{"formula": "V2Ta3Si4", "sg": "P21/c", "xc": "r2SCAN", "enthalpy of formation [eV/atom]": -0.57}
{"formula": "AuSn4", "sg": "I41/a", "xc": "r2SCAN", "average volume per atom [Å³ per atom]": 26.2, "experimental value": "AuSn4 (Aea2): volume = 24.84 Å³/atom (diffraction)"}
{"formula": "ordered Mg0.5Zn0.5SnTe2", "sg": "P2/m", "xc": "HSE06", "average volume per atom [Å³ per atom]": 28.4}
{"formula": "ordered Sc0.25Al0.75N", "sg": "R3m", "case": "(11-20) plane strained biaxially by -2.25%, remaining dimensions unchanged", "xc": "HSE06", "calculated energy band gap [eV]": 4.23}
{"formula": "CaSnSb2O8", "sg": "C2/m", "xc": "PBEsol", "remark": "doubtful: it relaxed to a cell whose proportions differ from the given one's by over 8%", "bulk modulus B_0 [GPa]": 164}
{"formula": "FeIr2Zn", "sg": "P4/mmm", "xc": "vdW-DF-cx", "remark": "not the ground state", "net spin moment [Bohr magnetons per atom]": 0.45}
{"formula": "RuWO4", "sg": "I41md", "xc": "PBEsol", "average volume per atom [Å³ per atom]": 10.8}
{"formula": "Ge3SeTe2", "sg": "Pmmn", "case": "(100) plane strained biaxially by +2%", "xc": "HSE12", "calculated energy band gap [eV]": 0.65}